First-principles data

compound, space group, system, theory, remark, result, measured
CaMnCoP2, I-4m2, "neutral Co antisite on the Mn site, supercell of 25 atoms", GGA-PBE, -, density of states within about 0.4 eV of the Fermi level 0.545 states/eV per atom, -
CdCoO2, R-3m, -, GGA-PBEsol, -, net moment 0.76 μB/atom, -
CuPt-ordered InAs0.5Sb0.5, -, "neutral As antisite on the Sb site, supercell of 28 atoms", GGA-PBEsol, -, mean outward shift of the defect site's first shell of neighbours -0.135 Å; largest shift of a host atom 0.137 Å, -
Al3AsSb2, P3m1, "neutral Sb vacancy (site 4 of 4), supercell of 36 atoms", GGA-PBEsol, doubtful, net spin moment of the cell 0.499 μB; largest spin moment on one atom 0.028 μB, -
Li4ZrPbO6, C2, -, AM05, doubtful, hole mass (harmonic mean over directions) 3.405 m_e, -
Cu2AlGaO4, P-3m1, "neutral Al vacancy, 32-atom cell, μ_i = μ_i(pure element)", GGA-PBEsol, -, defect formation energy 9.58 eV, -
ordered Si0.5Ge2.5N4, Cc, -, MACE-MPA-0 (machine-learned potential), -, energy of formation -0.29 eV/atom, -
Na8IrPtO8, P4/m, -, GGA-PBEsol, "doubtful: a missing or small moment may come from starting with too little spin, or none", mean distance from Ir to its 4 nearest neighbours 1.893 Å; mean distance from Pt to its 4 nearest neighbours 1.962 Å, -
Al3P2As (11-20) surface, P3m1, 3.9 Å thick layer, GGA-PBEsol, -, mean distance to the nearest neighbour 2.320 Å; distance between the film's outermost nuclei 2.595 Å; shortest distance between two atoms 2.296 Å, -
HfVTe4, P2/m, "2D form, layer number N = 1", LDA, -, density of states within about 0.2 eV of the Fermi level 0.605 states/eV per atom; spin polarisation near the Fermi level 53.80 %; largest spin moment on one atom 1.263 μB, -
ordered Sc0.5Al0.5N (010) surface, Pmmn, 8.7 Å thick layer, HSE06, -, computed band gap 2.34 eV, -
ditantalum silicide (101) surface, I4/mcm, 3.9 Å thick layer, LDA, -, work function 4.20 eV, -
nickel(II) tungstate, P2/c, -, revPBE, -, net moment 0.33 μB/atom, -
Ga2AlPAs2, Imm2, -, PET-OMAD-S (machine-learned potential), without LO-TO splitting, top optical phonon 412 cm-1, -
Al2AsBi (11-20) surface, R3m, 4.2 Å thick layer, revPBE, -, electron affinity 3.44 eV, -
CdSiNSb, P3m1, "(11-20) surface, 7.8 Å film", LDA, -, computed band gap 1.05 eV, -
tantalum(V) oxide (010) surface, Pmmn, 19.5 Å thick layer, GGA-PBE, -, computed smallest direct gap 1.891 eV, "bulk Ta2O5 (Amm2): band gap 4.0 eV (powder, diffuse reflectance)"
In3Ga3Se5Te, Cm, "2D form, layer number N = 1", MACE-MPA-0+D3(BJ) (machine-learned potential), -, cleavage energy 0.29 J/m2, -
MnP-type platinum monosilicide (001) surface, -, 14.8 Å thick layer, GGA-PBEsol, -, density of states within about 0.2 eV of the Fermi level 0.350 states/eV per atom, -
HfNbCN, P3m1, -, WC, -, density of states within about 0.4 eV of the Fermi level 0.194 states/eV per atom, -
Pt2Pd3 (110) surface, Immm, 9.1 Å thick layer, LDA (VWN), -, computed band gap 0.00 eV, -
ordered AlP0.5As0.5, R3m, -, r²SCAN, -, energy of formation -0.68 eV/atom, -
Ru2CoNiAl4, R-3m, "neutral Co-on-Ni antisite, 32-atom cell", GGA-PBEsol, -, density of states within about 0.4 eV of the Fermi level 0.298 states/eV per atom, -
strontiofluorite (strontium difluoride), -, "(111) surface, 16.9 Å thick layer", GGA-PBE, -, ionization energy 7.67 eV, "SrF2 (Fm-3m): ionisation energy 10.96 eV (printed as work function, counted from valence band top)"